{"compound": "Ni4CdSi", "space_group": "P4/mmm", "method": "r2SCAN", "calculated band gap [eV]": 0.00}
{"compound": "Sr₂PbO₄", "space_group": "Pbam", "method": "HSE06", "calculated band gap [eV]": 2.62, "experimental value": "optical gap 1.75 eV (roughly, at room temperature, by diffuse reflectance, on a powder)"}